First-principles data

At the r2SCAN level, orthorhombic ordered Ga₀.₂₅Al₀.₇₅P₀.₅As₀.₅ (space group Pmm2, #25) (remark: without LO-TO splitting) shows a highest optical phonon frequency at Γ of 447 1/cm.
At the HSE06 level, orthorhombic Ba₂Sr₃Pd (space group Immm, #71) (biaxially strained by -1.6% in the (001) plane) shows a volume of 51 Å³/atom.
At the PET-MAD-S 1.6+D3(BJ) (machine-learned potential) level, orthorhombic Ga₂TaAsO₈ (space group Cmmm, #65) (biaxially strained by -2.4% in the (010) plane) shows a volume of 10 Å³/atom.
At the r2SCAN+rVV10 level, monoclinic HfMoTe₄ (space group P2, #3) shows a N(E) within ~0.4 eV of E_F of 0.613 states/eV per atom and a highest Γ-point phonon frequency of the simulation cell of 233.2 1/cm.
According to PET-MAD-S 1.6 (machine-learned potential), trigonal In₃Ga₂AlN₆ (space group P3m1, #156) has a lowest Γ-point phonon frequency excluding acoustic modes (imaginary reported as negative) of 55.42 1/cm, a directionally averaged lattice thermal conductivity κ_L at 300 K of 50.91 W m⁻¹ K⁻¹, a lattice thermal conductivity perpendicular to the c axis at 300 K of 62.79 W m⁻¹ K⁻¹, a lattice thermal conductivity κ_L along c at 300 K of 27.15 W m⁻¹ K⁻¹ and a direction-averaged lattice contribution to the thermal conductivity at 300 K with every element isotopically pure of 52.57 W m⁻¹ K⁻¹.
At the r2SCAN level, tetragonal CuAgHgSnSe₄ (space group I-4, #82) shows an E_f of -0.3 eV per atom.
At the RPA@r2SCAN level, LaOsSi3 (space group I4mm) shows an E_f of -0.6 eV per atom.
According to HSE06+BSE, orthorhombic GaAl₂N₃ (space group Imm2, #44) (pressurized to 10 GPa) has an index of refraction n at a wavelength of 589 nm accounting for electron-hole attraction of 2.257. When GaAl2N3 (alloy, P63mc) is measured, the refractive index is 2.211 (film, along c, prism coupling at 632.8 nm).
According to r2SCAN, tetragonal SrMgAsBr (space group P4/nmm, #129) (remark: without LO-TO splitting) has a highest optical phonon frequency at Γ of 276 1/cm.
At the PBEsol level, tetragonal CdHfN₂ (space group I-42d, #122) shows a lowest Γ-point phonon frequency excluding acoustic modes (imaginary reported as negative) of 98.24 1/cm, a mean clamped-ion dielectric constant of 6.832, a directionally averaged long-wavelength refractive index of 2.614 and a refractive index difference n_e − n_o of 0.031.
At the r2SCAN level, chalcopyrite ZnGeP₂ shows a cell parameter a of 5.447 Å, a unit-cell edge length c of 10.73 Å, a ρ of 4.172 g/cm³, a mean NN distance of 2.340 Å and a mean Ge–neighbor distance (4 nearest neighbors) of 2.334 Å. In the lab, it shows a = 5.465, c = 10.771 Å (chalcopyrite) and a density of 4.12 g/cm³ (single crystal).
According to HSE06, CdZn4S3Te2 (space group R3m) (at 1 GPa) has a volume of 24 Å³/atom.
According to RPA@r2SCAN, tetragonal TiNbSi (space group P4/nmm, #129) has an E_f of -0.5 eV per atom.
According to LDA, rhombohedral ordered Sc₀.₂In₀.₆Ga₀.₂N (space group R3m, #160) (biaxially strained by -1.5% in the (0001) plane) has a theoretical minimum vertical band gap of 0.505 eV.
According to MACE-MPA-0 (machine-learned potential), rhombohedral CrMo₃Ru₂ (space group R-3m, #166) has a G_Hill of 86.58 GPa, a Young's modulus E in the Hill approximation of 234.4 GPa, a highest Γ-point phonon frequency of the simulation cell of 231.2 1/cm, a mixing enthalpy with respect to Fd-3m Cr₂Ru and Fd-3m Mo₂Ru of 29.94 meV atom⁻¹, a Poisson's ratio (Voigt–Reuss–Hill average) of 0.353 and a polycrystalline longitudinal elastic wave velocity v_l of 6.073 km/s.
According to HSE12s, LaNiO3 (space group Imma) (+2.25% shear strain between [010] and [001]) (remark: doubtful: the cell isn't fully relaxed) has a N(E) within ~0.2 eV of E_F of 0.112 states/eV per atom, an E_strain of 1.784 meV atom⁻¹ and a shear component of the stress tensor of 2.401 GPa.
At the HSE06 level, rhombohedral ordered Hg₀.₂Mg₀.₈Se₀.₄Te₀.₆ (space group R3m, #160) shows a volume of 31 Å³/atom.
At the r2SCAN level, In4GaAsBi4 (space group R3m) shows a ρ of 6.802 g/cm³, a mean NN distance of 2.788 Å, a cell parameter a of 4.629 Å, a unit-cell edge length c of 56.83 Å and a ⟨d⟩ from the Bi site to its 4 NNs of 2.864 Å.
At the MS1 level, rhombohedral MgCN₂ (space group R-3m, #166) ([11-20] axis strained by -3%, remaining dimensions unchanged) shows an E_strain of 5.807 meV atom⁻¹ and a uniaxial stress (tension positive) of -5.079 GPa.
At the r2SCAN+SOC level, hexagonal Si₃N (space group P6₃22, #182) shows an E_f of 0.9 eV per atom.
At the r2SCAN level, monoclinic Sc₃Tl₂InTe₆ (space group C2/m, #12) shows a ρ of 6.247 g/cm³, a mean NN distance of 3.068 Å, a cell parameter a of 7.364 Å, a b-axis lattice constant of 12.75 Å, a unit-cell edge length c of 8.426 Å and a lattice angle β of the conventional cell of 106.9 °.
At the PET-MAD-S 1.6 (machine-learned potential) level, triclinic ZrWSn₂Se₄S₄ (space group P-1, #2) shows a bulk elastic modulus of 36 GPa.
At the r2SCAN level, tetragonal NbMoN (space group P4/nmm, #129) (remark: without LO-TO splitting) shows a highest optical phonon frequency at Γ of 583 1/cm.
According to PBEsol, orthorhombic In₂BP₃ (space group Imm2, #44) has a G_Hill of 46.57 GPa, a Young's modulus E in the Hill approximation of 118.2 GPa, a Poisson's ratio (Voigt–Reuss–Hill average) of 0.269, a calculated Vickers hardness (empirical relation) of 7.033 GPa and a polycrystalline longitudinal elastic wave velocity v_l of 5.630 km/s.